Compound	Symmetry	Case	Method	Remark	Result	experimental value
F2 I1 K1	P6₃/mmc, no. 194	(101̄0) plane strained biaxially by +3%, remaining dimensions unchanged	WC	without LO-TO splitting	highest Γ-point phonon frequency 455 1/cm	-
MgZnPb₂Br₈ (magnesium zinc lead bromide)	C2/m, no. 12	[010] axis strained by -4.5%, remaining dimensions unchanged	HSE06+D3(BJ)	without LO-TO splitting	highest Γ-point phonon frequency 256 1/cm	-
VGe (vanadium germanide)	P2₁3, no. 198	keeping the TaGe lattice	PBEsol	-	ρ(300 K) 55.3 μΩ cm	-
Cu2Sb-type MnAlGe	P4/nmm	-	SevenNet-l3i5 (machine-learned potential)	-	mean atomic volume 14.9 Å3/atom	volume 15.15 Å³/atom (diffraction)
delafossite silver aluminium oxide	R3̄m, no. 166	(0001) plane strained biaxially by +1.6%, remaining dimensions unchanged	HSE06	-	calculated band-gap energy 2.80 eV	unstrained AgAlO2 (3-layer polytype, R-3m): band gap 3.2 eV (powder, diffuse reflectance)
InAlSb₂ (indium aluminum antimonide)	P4̄m2, no. 115	at a pressure of 3 GPa	TASK	-	calculated smallest valence-to-conduction band gap at the same k-point 1.787 eV	-
Al1 Cd4 In1 Si2 Sr2	C2, no. 5	at a pressure of 1 GPa	r²SCAN	-	density of states within about 0.2 eV of the Fermi energy 0.213 states/eV per atom	-
MoPtS2Se2	P-6m2	-	rVV10	-	mean atomic volume 20.7 Å3/atom	-
Co6Zn3Si2Ge	Cmmm	+2% biaxial strain in the (001) plane	r²SCAN	-	density of states within about 0.4 eV of the Fermi energy 0.527 states/eV per atom; strain energy per atom 5.784 meV per atom; average in-plane normal stress (+ tensile, − compressive) 4.810 GPa	-
Ni₃V₂O₈ (nickel orthovanadate)	P1̄, no. 2	-	PBEsol	-	lowest zone-center optical phonon frequency (negative if imaginary) 112.3 1/cm	-
HfSiO₄ (hafnium(IV) silicate)	I4₁/amd, no. 141	uniaxial strain ∥ [001]: +1.5%	PBEsol	-	mean atomic volume 10.8 Å3/atom	unstrained HfSiO4 (I41/amd): volume 10.73 Å³/atom (diffraction)
Cs₂PbI₄ (cesium lead iodide)	C2/m, no. 12	-	MACE-MPA-0 (machine-learned potential)	-	G_VRH 5.84 GPa; Hill-averaged Young's modulus 15.01 GPa; ν_VRH 0.284; v_L (polycrystal) 2.060 km/s; shear sound speed (polycrystalline) 1.131 km/s; elastic Debye temperature θ_D 101.3 K	-
WSnMo2S8	P-6m2	-	HSE06+D3(BJ)	-	calculated smallest valence-to-conduction band gap at the same k-point 1.656 eV	-
Ag₂Cu₃Al₂ intermetallic	C2/m, no. 12	-	HSE06	-	density of states within about 0.4 eV of the Fermi energy 0.217 states/eV per atom	-
C1 N1 Nb2 Zr2	P3m1, no. 156	-	optB86b-vdW	-	mean atomic volume 15.1 Å3/atom	-
As1 Bi1 P1 Sb1 Y4	P2/m, no. 10	-	HSE06	-	lowest zone-center optical phonon frequency (negative if imaginary) 71.71 1/cm	-
Ag2 B1 In1 S4	I4̄, no. 82	+3% equibiaxial strain in (001)	GW (G0W0@HSE06)	-	calculated smallest valence-to-conduction band gap at the same k-point 2.633 eV	-
S2 Te1 Zn3	I4̄m2, no. 119	uniaxial strain ∥ [001]: -0.5%	r²SCAN	-	mean atomic volume 22.3 Å3/atom	-
Ba₂Al₇Sn intermetallic	P4̄m2, no. 115	-	OFR2	-	density of states within about 0.2 eV of the Fermi energy 0.246 states/eV per atom	-
LiVOsGe	F-43m	-	HSE06	-	calculated smallest valence-to-conduction band gap at the same k-point 1.553 eV; direction-averaged hole mass m_h (harmonic mean) 0.491 m₀	-
AuCd₂Ga intermetallic	R3m, no. 160	keeping the AuIn₂Ga lattice	r²SCAN	-	in-plane ρ_0 × λ (⊥ c) 11.43 10⁻¹⁶ Ω m²; ρ_0 × λ (∥ c) 10.57 10⁻¹⁶ Ω m²	-
Ga3 In1 P2 Sb2	P4̄m2, no. 115	-	GW (G0W0@r²SCAN)	-	calculated band-gap energy 0.87 eV	-
YHfIr2	P4/mmm	-	WC	-	density of states within about 0.4 eV of the Fermi energy 0.660 states/eV per atom	-
VIr intermetallic	Pm3̄m, no. 221	-	SCAN	-	density of states within about 0.2 eV of the Fermi energy 0.845 states/eV per atom; average v_F 4.815 10⁵ m/s; spin polarization around the Fermi energy 65.16 %; max. atomic spin moment m_s 1.235 Bohr magnetons	-
YMnSi (yttrium manganese silicide)	P4/nmm, no. 129	-	HSE06	doubtful; without LO-TO splitting	highest Γ-point phonon frequency 279 1/cm	-
Ca1 Ge1 Hf1 O5	C2/c, no. 15	-	LAK	doubtful: it includes the strain energy of another functional's geometry	ΔH_f -3.10 eV atom⁻¹	-
TaNb₃As₄ (tantalum niobium arsenide)	C2, no. 5	-	HSE06	-	mean atomic volume 17.2 Å3/atom	-
CoAuCu intermetallic	P3m1, no. 156	+3% equibiaxial strain in (112̄0)	HISS	-	mean atomic volume 15.1 Å3/atom	-
Cu2InGaTe4	I-4	-	HSE06	-	ΔH_f -0.42 eV atom⁻¹	-
TaMo₂ intermetallic	Cmcm, no. 63	-	r²SCAN	-	mean atomic volume 16.3 Å3/atom	-
MgZn₄Te₅ (magnesium zinc telluride)	I4̄m2, no. 119	-	MACE-MPA-0 (machine-learned potential)	-	stiffness matrix element C44 24.70 GPa; ν_VRH 0.317; v_L (polycrystal) 3.691 km/s; shear sound speed (polycrystalline) 1.911 km/s; elastic Debye temperature θ_D 203.2 K	-
SnGe₅ (tin germanide)	Imm2, no. 44	(010) plane strained biaxially by +4.5%, remaining dimensions unchanged	GFN1-xTB (tight binding)	without LO-TO splitting	highest Γ-point phonon frequency 209 1/cm	-